Simulation summary

According to DFT (r2SCAN), Ba3SSe2 [P-3m1] (-1% equibiaxial strain in (11-20)) has a volume per atom of 35.0 Å³/atom.

At the optPBE-vdW level, Sr4Ru2CoNiSi4 [Aem2] (remark: doubtful: it includes the strain energy of another functional's geometry) shows an E_form of -0.50 eV atom⁻¹.

At the hybrid DFT (HSE06) level, NbRu2Zn [Fm-3m] shows a density of states N(E) averaged over approximately E_F ± 0.2 eV of 0.628 states/eV per atom, a mean carrier speed at the Fermi energy of 4.560 10⁵ m/s, a Voigt–Reuss–Hill shear modulus of 99.02 GPa, a VRH Young's modulus of 261.4 GPa, an elastic constant C11 of 346.3 GPa and an elastic constant C12 of 189.7 GPa.

At the DFT (LDA) level, PbSi3 [P-4m2] shows a density of states N(E) averaged over approximately E_F ± 0.2 eV of 0.066 states/eV per atom.

At the DFT (r2SCAN) level, Ba8Cu3Pd3Zn2 [P1] shows an E_form of -0.27 eV atom⁻¹.

According to DFT (r2SCAN), Mg2Hg2Zn3S7 [Cm] has a density of 4.671 g cm⁻³, an average nearest-neighbor distance ⟨d_NN⟩ of 2.378 angstrom, a length of lattice vector a of 28.43 angstrom, a unit-cell parameter b of 3.954 angstrom, a cell length c of 5.612 angstrom and a β angle of the conventional unit cell of 101.2 degrees.

At the hybrid DFT (HSE06) level, Y2Pt5Si2 [P4/mmm] shows a lowest optical-branch frequency at the BZ center (negative for an imaginary mode) of 72.10 cm-1.

According to MACE-MPA-0 (machine-learned potential), W2Mo3Ni [Cm] has a lowest optical-branch frequency at the BZ center (negative for an imaginary mode) of -70.22 cm-1.

According to hybrid DFT (HSE06), CsVCl6 [F-43m] has a theoretical energy band gap of 2.16 eV.

At the LAK level, chalcopyrite CdSiAs2 shows an E_form of -0.20 eV atom⁻¹. Experiment gives it a formation enthalpy of -74.5 kJ/mol.

At the DFT-PBEsol level, an atomically thin sheet of Sn2SSe (in-plane ε_xx = ε_yy = +0.75%) shows an electron affinity (EA) of 3.41 eV.

At the PBEsol+DMFT level, TaV2Ge2 [P4/mbm] (+1% axial strain in the [100] direction) shows a largest long-lived d-shell local moment in the paramagnetic state of 0.252 Bohr magnetons, a maximum equal-time d-shell moment of 1.871 Bohr magnetons and a QP mass enhancement of 1.251.

At the WC level, Mn2C [Pnnm] (+1.6% axial strain in the [010] direction) shows a total magnetic moment per atom of 0.98 Bohr magnetons per atom.

At the hybrid DFT (HSE06) level, Pb4CdTe5 [C2/m] shows a theoretical direct gap E_g,dir of 1.410 eV.

At the DFT (r2SCAN) level, Al5Sb3Se3 [Pmm2] (+2.4% [010] uniaxial strain, lateral dimensions fixed) shows a harmonic mean of the directional hole effective masses of 0.283 m0, an E(ε) − E(0) of 4.200 meV atom⁻¹ and an axial stress under uniaxial loading (tensile positive) of 1.941 GPa.

According to MACE-MPA-0 (machine-learned potential), Ba3CaRh2O8 [P-3m1] has an E_form of -1.88 eV atom⁻¹.

At the hybrid DFT (HSE06) level, Ba3Sc2Cr2As2O5 [I4/mmm] shows a theoretical energy band gap of 0.00 eV.

According to DFT-PBEsol, MnCo2Mg3 [P4/mmm] (with the lattice vectors of MnCo2Tl3) has an incompressibility of 26 GPa.

At the PET-MAD-S 1.6 (machine-learned potential) level, NbIr3Al2 [P4/mmm] shows a volume per atom of 14.3 Å³/atom.

At the DFT-PBEsol level, Ga4N2AsSb [P-4m2] (remark: doubtful) shows a 589 nm reflectivity of 22.11 % and a n at 589 nm of 2.620.

At the r2SCAN+D3(BJ) level, XeF3 [P21/c] shows a theoretical energy band gap of 3.60 eV.

At the rev-vdW-DF2 level, ZrMoSe2Te2 [P-3m1] shows a density of states N(E) averaged over approximately E_F ± 0.4 eV of 0.571 states/eV per atom.

According to HLE16, In2MnZr2S6 [C2/m] has a total magnetic moment per atom of 0.45 Bohr magnetons per atom.

According to GW (G0W0 from PBEsol), MgZn2O3 [I-4m2] (-1% equibiaxial strain in (110)) has a theoretical direct gap E_g,dir of 2.985 eV. As measured, MgZn2O3 (alloy, P63mc) has a band gap of 3.99 eV (film, optical transmission).

According to hybrid DFT (HSE06), TaAg [P4/mmm] has a Debye temperature from elastic constants of 251.9 K.

According to DFT (r2SCAN), Rb3NbSe3Te [R3m] has a theoretical energy band gap of 2.05 eV.

According to DFT (r2SCAN), Cs2YbBrCl3 [Cmme] has an E_form of -2.51 eV atom⁻¹.

At the SevenNet-l3i5 (machine-learned potential) level, Ba2SrY3Ag3Sn3 [Imm2] (-2% equibiaxial strain in (100)) shows a volume per atom of 29.3 Å³/atom.

According to hybrid DFT (HSE06), MgGa2SnN4 [Pmm2] (-2.4% axial strain in the [010] direction) has a theoretical direct gap E_g,dir of 1.797 eV, an E(ε) − E(0) of 5.233 meV atom⁻¹ and an axial stress under uniaxial loading (tensile positive) of -5.571 GPa.

At the hybrid DFT (HSE06) level, Au5Al [Pmmn] shows a volume per atom of 17.1 Å³/atom.

At the HSE12s level, Cu4SiGeTe6 [Cm] (-2.4% biaxial strain in the (100) plane) shows a volume per atom of 26.0 Å³/atom.

According to r2SCAN+SOC, Sc2Pd2Pb [P4/mbm] (+1.5% equibiaxial strain in (110)) has a theoretical energy band gap of 0.00 eV.